(112̄0) InTlLi₅ surface in R3m, t_film = 6.8 Å | WC | work function: 3.57 eV
(010) Al₆Co surface in Immm, t_film = 9.4 Å | r2SCAN (remark: doubtful: it includes the strain energy of another functional's geometry) | surface energy: 1.39 J/m2
Ga3Al2N5 in I-4m2, Si substituting for Ga (site 2 of 2), 1 in 15 | LDA (remark: doubtful: it includes the strain energy of another functional's geometry) | substitution energy: 0.06 eV
vacancy-ordered double perovskite Cs2WCl6 in Fm-3m | PBEsol (remark: doubtful: the average over energy may be far from the value at the Fermi level itself, and can even change the other way) | density of states within about 0.2 eV of the Fermi level: 1.451 states/eV per atom
fct PtCo | LDA | magnetic moment: 1.14 μB/atom [lab value: net moment 1.2 μB/atom]
Ge2SeTe in P21/m, sheet, 1 layer | rev-vdW-DF2 | formation energy: -0.09 eV/atom
Sr2PdZnSi6 in Cm | PET-OMat-S (machine-learned potential) | bulk modulus: 73 GPa
AuBr in P4₂/ncm, atomically thin sheet, thickness of 3 layers | SCAN | ionization potential: 5.41 eV
Nb₂Ta₂TiN₅ in C2/m | MACE-MPA-0 (machine-learned potential) | bulk modulus: 279 GPa
K in Im-3m | LDA (VWN) | density of states within about 0.4 eV of the Fermi level: 0.756 states/eV per atom
AgCuAl2O4 in P-6m2 | PBE | lowest optical phonon at the zone centre (negative if imaginary): 62.73 cm⁻¹ | mean electronic relative permittivity: 5.672
(0001) Mg₂CaSb₂ surface in P3̄m1, t_film = 22.7 Å | HSE06@PBE | electron affinity: 2.47 eV
TiPtSi in Pnma | MACE-MPA-0+D3(BJ) (machine-learned potential) | formation energy: -1.08 eV/atom
(110) B2 AlCo surface in Pm3̄m, t_film = 10.0 Å | PBEsol | work function: 4.96 eV
ZnMgO₂ in P3m1, nitrogen substitutional on oxygen (next to 3 Mg and 1 Zn), 5.56% N-doped, under +0.8% (0001) epitaxial strain | PBE | net spin moment of the cell: 0.999 μB | largest spin moment on one atom: 0.408 μB
SnS₂ in I4̄2d | r2SCAN | volume: 28.8 Å³/atom
YLaO₃ in P3̄m1 | LDA | theoretical widest gap near the Fermi level: 3.815 eV | theoretical gap between filled and empty levels: 3.815 eV
MoWSeTe₃ in P3m1, arsenic substitutional on tellurium (site 2 of 3), with 8.33% arsenic | rev-vdW-DF2 | lattice constant a: 3.452 Å | lattice constant c: 13.76 Å | mean distance from the doped site to its 3 nearest neighbours: 2.578 Å | change in volume per atom: -1.844 %
Ti₄Zr₃N₇ in C2/m, neutral antisite zirconium on the titanium sublattice (site 1 of 2), 42-atom supercell, elemental reference states | r2SCAN | formation energy: 0.03 eV
α-MoHg₂O₄ | HSE06@PBE | theoretical smallest direct gap: 2.671 eV
(112̄0) Al₆Ag surface in R3̄, t_film = 3.8 Å | PBEsol | work function: 4.33 eV
Mo₆W in C2/m | PBE | volume: 15.9 Å³/atom
(112̄0) CrAgS₂ surface in R3m, t_film = 7.1 Å | MACE-MPA-0 (machine-learned potential) | surface energy: 0.48 J/m2
In₃P₂As in Cm | GFN1-xTB (tight binding) | elastic Debye temperature: 234.0 K